Crystal; Space group; Case; observed; Functional; Remark; Result
AsTeF; P63mc; -; -; r2SCAN; -; orientationally averaged effective hole mass (harmonic average) 0.710 m₀
ordered Ba0.5Sr0.5LaI5; C2; -; -; r2SCAN; -; "mean high-frequency relative permittivity 4.697; orientationally averaged refractive index in the long-wavelength limit 2.167"
MnAuNi; I4mm; -; -; HSE06; not the ground state; volume 15 Å3/atom
In3Ga3Sb2As3P; Cm; -; -; PBEsol; -; B0 56 GPa
ordered ZrTe1.75Se0.25; P3m1; -; -; r2SCAN+D3(BJ); -; "electronic DOS in a window of about ±0.4 eV centered on the Fermi energy 0.229 states/eV per atom; largest normal-mode wavenumber at the simulation cell's Brillouin-zone center 227.8 cm-1; alloy formation enthalpy from the P-3m1 parent compounds ZrTe2 and ZrSe2 4.591 meV/atom"
BaSrCdF6; Imm2; -; -; r2SCAN; -; formation energy -3.6 eV per atom
ordered Ba0.5Sr0.5Y2O4; F-43m; -; -; r2SCAN; -; formation energy -3.6 eV per atom
PbMgSSe; P-4m2; -; -; PBEsol; -; formation energy -0.8 eV per atom
VTe2; P-6m2; -; -; r2SCAN+rVV10; -; "crystal density 6.277 g cm⁻³; average nearest-neighbor distance ⟨dNN⟩ 2.708 Å; unit-cell parameter a 3.604 Å; c 21.59 Å; ⟨d⟩ from the V site to its 6 NNs 2.708 Å"
Mg6TeS4Se; Cm; -; -; HSE06; -; calculated direct gap Eg,dir 3.860 eV
KYIn2I6; R3; -; -; PET-OMAD-S (machine-learned potential); -; "C44 4.56 GPa; largest normal-mode wavenumber at the simulation cell's Brillouin-zone center 152.4 cm-1; VRH Poisson's ratio 0.398; longitudinal sound velocity vl (polycrystalline) 1.903 km/s; transverse elastic wave velocity in the polycrystal 0.782 km/s; θD^el 74.54 K"
ordered GeS0.2Se0.6Te0.2; R3m; -; -; TM; -; calculated direct gap Eg,dir 0.601 eV
YGa; Cmcm; -; volume = 23.79 Å³/atom (diffraction); PBEsol; -; volume 23 Å3/atom
Ni4Ag4Ge; I4/mmm; -; -; PBEsol+SOC; -; "electronic DOS in a window of about ±0.2 eV centered on the Fermi energy 0.951 states/eV per atom; largest atomic spin magnetic moment 0.187 μ_B; maximum absolute m_orb over all atomic sites 0.021 μ_B"
ScInO; R-3m; -; -; HSE06; -; volume 18 Å3/atom
ordered MgSe0.4Te0.6; I-4m2; -; -; MACE-MPA-0 (machine-learned potential); without LO-TO splitting; top zone-centre optical mode 279 cm-1
normal spinel Mg2SnO4; Fd-3m; -; -; r2SCAN; -; "lowest zone-centre optic mode frequency (negative when imaginary) 156.5 cm-1; κl,avg (300 K) 28.72 W m-1 K-1; lattice thermal conductivity (κxx + κyy + κzz)/3 at 300 K with one isotope per element 30.05 W m-1 K-1"
ZrSSe; P3m1; at 3 GPa; ZrSSe (P-3m1): band gap = 1.46 eV (single crystal, n-type, approximate); PBE0; -; calculated bandgap energy 1.6 eV
Mg2Sc6N; Fm-3m; -; -; mBEEF; doubtful: the average over energy may be far from the value at the Fermi level itself, and can even change the other way; electronic DOS in a window of about ±0.2 eV centered on the Fermi energy 0.848 states/eV per atom
ordered Zn0.5Cd0.5S0.25Se0.5Te0.25; Amm2; -; -; Stillinger-Weber (force field); -; volume 26 Å3/atom
ZnGa2STe2Se; P1; -; -; PBEsol+D3(BJ); -; volume 25 Å3/atom
Y3PdAg2; P-3m1; in the Y3PdZn2 lattice; -; r2SCAN; -; "average nearest-neighbor distance ⟨dNN⟩ 3.036 Å; ⟨d⟩ from the Ag site to its 14 NNs 3.264 Å"
LaRu2Si2N; I4/mmm; -3% uniaxial strain along [110]; -; HSE06; -; volume 16 Å3/atom
ordered Hf0.5Zr0.5S2; P2/m; ε_[010] = -2%, uniaxial; -; SevenNet-0+D3(BJ) (machine-learned potential); without LO-TO splitting; top zone-centre optical mode 340 cm-1